Simulation summary

With GGA-PBEsol, we obtain for HfTi₂Mo₂N₅ in No. 160 a V/N of 10 Å³/atom. With HSE06 hybrid DFT, we obtain for Sr₂VInAl₂S₈ in No. 111 a V/N of 25 Å³/atom. Calculations on AlBrF in No. 2 with vdW-DF yield a V/N of 24 Å³/atom. With SevenNet-l3i5 (machine-learned potential), we obtain for Hf6NiBi2 in P-62m a V/N of 22 Å³/atom. With GGA-PBEsol, we obtain for chromium aluminum carbide MAX phase in No. 194 a V/N of 11 Å³/atom. Calculations on Cs₅CuAs₂ in No. 166 with GAM yield a V/N of 44 Å³/atom. Calculations on L12 TiPd₃ (-1.2% uniaxial strain along [111]) with rMS-RPBEl yield a V/N of 15 Å³/atom. In the lab, unstrained TiPd3 (Pm-3m) shows a volume of 13.94 Å³/atom (diffraction). Calculations on Ni4AgSe8 in F-43m with HISS yield a V/N of 20 Å³/atom. With r2SCAN+D3(BJ), we obtain for C₁₆H₄₈Ge₄In₂P₂ in No. 2 a V/N of 10 Å³/atom. With MACE-MPA-0 (machine-learned potential), we obtain for fcc iridium a V/N of 14 Å³/atom. In the lab, it shows a volume of 14.15 Å³/atom (diffraction). With GGA-PBEsol, we obtain for Hf₄Cr₃C₂N₅ in No. 160 a V/N of 10 Å³/atom. With MACE-MPA-0+D3(BJ) (machine-learned potential), we obtain for Ba₂Ag₂S₂Se in No. 12 a V/N of 28 Å³/atom. With SevenNet-0 (machine-learned potential), we obtain for TiNi₃Ge₂ in No. 194 (-2.4% uniaxial strain along [0001]) a V/N of 13 Å³/atom. With GGA-PBEsol, we obtain for CsScH2P2O8 in P21/c (+3% uniaxial strain along [100]) a V/N of 13 Å³/atom. As measured, unstrained CsScH2P2O8 (P21/c) has a volume of 12.88 Å³/atom (295 K, diffraction). Calculations on Sn₅HgSe₆ in No. 12 with GGA-PBEsol yield a V/N of 26 Å³/atom. With rigid-ion Morse (force field), we obtain for calcium scandate (CaSc₂O₄) in No. 62 (+3% uniaxial strain along [010]) a V/N of 12 Å³/atom. Measurements on unstrained CaSc2O4 (Pnma) find a volume of 12.20 Å³/atom (diffraction). Calculations on Pd₄Ag₃Sn₂ in No. 12 with HSE06 hybrid DFT yield a V/N of 17 Å³/atom. With SevenNet-0 (machine-learned potential), we obtain for FeIrNiGa in No. 216 a V/N of 13 Å³/atom. With HSE06 hybrid DFT, we obtain for KYbBr3 in Pm-3m (-0.75% biaxial strain in the (111) plane) a V/N of 36 Å³/atom. Calculations on ordered InP₀.₅As₀.₂₅Sb₀.₂₅ in No. 156 with PET-OMat-S (machine-learned potential) yield a V/N of 30 Å³/atom. With BEEF-vdW, we obtain for AuBe5-type UNi₅ a V/N of 13 Å³/atom. With HSE06 hybrid DFT, we obtain for TaNb₂MoCo₈ in No. 156 (remark: doubtful) a V/N of 13 Å³/atom. With GGA-PBEsol, we obtain for Hf₂InTe₄ in No. 10 (+3% uniaxial strain along [010]) a V/N of 32 Å³/atom. With r2SCAN meta-GGA, we obtain for MoSe2 in P42/mnm a V/N of 21 Å³/atom.